Simulation summary

When TaNbV (Imma) is calculated with PET-OMAD-S (machine-learned potential), the average volume per atom is 16 Å3/atom. We ran r²SCAN on Mg6S3OSe2 (P1) and found that its average volume per atom is 21 Å3/atom. We ran vdW-DF-cx on ZnSnO3 (zinc metastannate) (Amm2) and found that its average volume per atom is 17 Å3/atom. When Li2HgBr2I2 (P1) is calculated with GGA-PBEsol, the average volume per atom is 32 Å3/atom. We ran HSE12s on LaPdNiZn (R3m) and found that its average volume per atom is 19 Å3/atom. When t-zirconium dioxide (uniaxial strain ε = +1% along [100]) is calculated with PET-MAD-S 1.6+D3(BJ) (machine-learned potential), the average volume per atom is 11 Å3/atom. In the lab, unstrained ZrO2 (P42/nmc) shows a volume of 11.13 Å³/atom (diffraction). We ran MACE-MPA-0 (machine-learned potential) on BaNi3Ga2 (P6/mmm) and found that its average volume per atom is 17 Å3/atom. When AgBiSF2 (Cmcm) is calculated with PET-MAD-S 1.6 (machine-learned potential), the average volume per atom is 20 Å3/atom.